DFT (PBE) predicts that As6Na2Yb7 (space group R-3) has a maximum on-site magnetic moment of 0.20 μB, a magnetization of 0.04 T, a magnitude of the spin polarisation of the Fermi-level density of states of 81 % and an energy of the lowest non-ferromagnetic order relative to the ferromagnetic state of 1 meV per magnetic atom.

r²SCAN+rVV10 predicts that NbO4V (space group P-42_1m) has a maximum on-site magnetic moment of 1.45 μB, a magnetization of 0.00 T and an energy of the lowest non-ferromagnetic order relative to the ferromagnetic state of -3 meV per magnetic atom.

r²SCAN+U predicts that BrFeI5Th (space group Cc) (remark: the magnetic order is undecided) has a maximum on-site magnetic moment of 3.65 μB, a magnetization of 0.14 T and an energy of the lowest non-ferromagnetic order relative to the ferromagnetic state of 0.0 meV per magnetic atom.

DFT (r2SCAN) predicts that BBeY (space group P6_3/mmc) has a maximum on-site magnetic moment of 0.09 μB, a magnetization of 0.07 T, a magnitude of the spin polarisation of the Fermi-level density of states of 34 % and an energy of the lowest non-ferromagnetic order relative to the ferromagnetic state of 22 meV per magnetic atom.

r²SCAN+rVV10 predicts that LiNiO2 (space group P21/c) (remark: the magnetic order is undecided) has a maximum on-site magnetic moment of 0.83 μB, a magnetization of 0.35 T and an energy of the lowest non-ferromagnetic order relative to the ferromagnetic state of 0.0 meV per magnetic atom.

DFT (r2SCAN) gives 3R-Ni7Y2 a maximum on-site magnetic moment of 0.48 μB, a magnetization of 0.16 T, a magnitude of the spin polarisation of the Fermi-level density of states of 42 % and an energy of the lowest non-ferromagnetic order relative to the ferromagnetic state of 17 meV per magnetic atom. In experiments on Ni7Y2 (R-3m), the ordered moment is 0.06 μB (polycrystal, for Ni, 4 K, SQUID magnetisation at 50 kOe) and the net moment is 0.0622 μB/atom.

DFT (r2SCAN) gives As4Ba2CoMn3 (space group C2/m) a maximum on-site magnetic moment of 3.85 μB, a magnetization of 0.00 T and a magnitude of the spin polarisation of the Fermi-level density of states of 0.0 %.

DFT (r2SCAN) predicts that Co2NiSi (space group Fm-3m) has a maximum on-site magnetic moment of 1.39 μB, a magnetization of 0.90 T, a magnitude of the spin polarisation of the Fermi-level density of states of 65 % and an energy of the lowest non-ferromagnetic order relative to the ferromagnetic state of 85 meV per magnetic atom.

r²SCAN+rVV10 gives Ga2Mn2Se5 (space group P-3m1) a maximum on-site magnetic moment of 4.32 μB, a magnetization of 0.00 T and an energy of the lowest non-ferromagnetic order relative to the ferromagnetic state of -46 meV per magnetic atom.

DFT (r2SCAN) gives Co9H4Ni7 (space group P-3m1) (remark: the magnetic order is undecided) a maximum on-site magnetic moment of 1.99 μB, a magnetization of 1.21 T, a magnitude of the spin polarisation of the Fermi-level density of states of 56 % and an energy of the lowest non-ferromagnetic order relative to the ferromagnetic state of 0.0 meV per magnetic atom.

r²SCAN+U predicts that manganese hexafluorozirconate (space group P4_2/m) has a maximum on-site magnetic moment of 4.27 μB, a magnetization of 0.00 T and an energy of the lowest non-ferromagnetic order relative to the ferromagnetic state of -1 meV per magnetic atom.

DFT (r2SCAN) gives RbNa2Mn3P3 (space group P4/nmm) a maximum on-site magnetic moment of 3.81 μB, a magnetization of 0.00 T and an energy of the lowest non-ferromagnetic order relative to the ferromagnetic state of -514 meV per magnetic atom.

r²SCAN+U predicts that CoNiO6Pt2 (space group R3) has a maximum on-site magnetic moment of 2.56 μB, a magnetization of 0.00 T and an energy of the lowest non-ferromagnetic order relative to the ferromagnetic state of -4 meV per magnetic atom.

r²SCAN+rVV10 predicts that MgO6V3 (space group R3) has a maximum on-site magnetic moment of 1.35 μB, a magnetization of 0.59 T and an energy of the lowest non-ferromagnetic order relative to the ferromagnetic state of 24.4 meV per magnetic atom.

DFT (r2SCAN) gives Be2MnNi2 (space group I4mm) a maximum on-site magnetic moment of 3.42 μB, a magnetization of 0.00 T, a magnitude of the spin polarisation of the Fermi-level density of states of 0.0 % and an energy of the lowest non-ferromagnetic order relative to the ferromagnetic state of -101.2 meV per magnetic atom.

DFT (r2SCAN) predicts that V3BrCl5 (space group Cm) has a maximum on-site magnetic moment of 2.45 μB, a magnetization of 0.00 T and an energy of the lowest non-ferromagnetic order relative to the ferromagnetic state of -13 meV per magnetic atom.

r²SCAN+U predicts that CrLiMn3O8 (space group R3m) has a maximum on-site magnetic moment of 2.71 μB, a magnetization of 1.03 T and an energy of the lowest non-ferromagnetic order relative to the ferromagnetic state of 2 meV per magnetic atom.

DFT (r2SCAN) gives Ac2LiNiO6 (space group Fm-3m) a maximum on-site magnetic moment of 0.15 μB, a magnetization of 0.10 T, a magnitude of the spin polarisation of the Fermi-level density of states of 97 % and an energy of the lowest non-ferromagnetic order relative to the ferromagnetic state of 5 meV per magnetic atom.

hybrid DFT (HSE06) predicts that Cl6CrCsW (space group Cm) has a maximum on-site magnetic moment of 3.39 μB and a magnetization of 0.00 T.

DFT (r2SCAN) gives Ga2Ir3Mn2Os (space group P-4m2) a maximum on-site magnetic moment of 3.57 μB, a magnetization of 0.00 T, a magnitude of the spin polarisation of the Fermi-level density of states of 0.0 % and an energy of the lowest non-ferromagnetic order relative to the ferromagnetic state of -58 meV per magnetic atom.

DFT (r2SCAN) predicts that InNi4Zn (space group Amm2) has a maximum on-site magnetic moment of 0.31 μB, a magnetization of 0.10 T, a magnitude of the spin polarisation of the Fermi-level density of states of 46 % and an energy of the lowest non-ferromagnetic order relative to the ferromagnetic state of 4 meV per magnetic atom.

DFT (r2SCAN) gives LaNiO2 (space group P4/mmm) a maximum on-site magnetic moment of 0.97 μB, a magnetization of 0.00 T, a magnitude of the spin polarisation of the Fermi-level density of states of 0.0 % and an energy of the lowest non-ferromagnetic order relative to the ferromagnetic state of -76 meV per magnetic atom.

r²SCAN+U gives BiF5MnRa3 (space group P4/nmm) a maximum on-site magnetic moment of 4.50 μB, a magnetization of 0.00 T and an energy of the lowest non-ferromagnetic order relative to the ferromagnetic state of -185 meV per magnetic atom.

DFT (r2SCAN) gives UPt2Cd2 (space group I4/mmm) a maximum on-site magnetic moment of 1.81 μB, a magnetization of 0.00 T, a magnitude of the spin polarisation of the Fermi-level density of states of 0.0 % and an energy of the lowest non-ferromagnetic order relative to the ferromagnetic state of -19 meV per magnetic atom.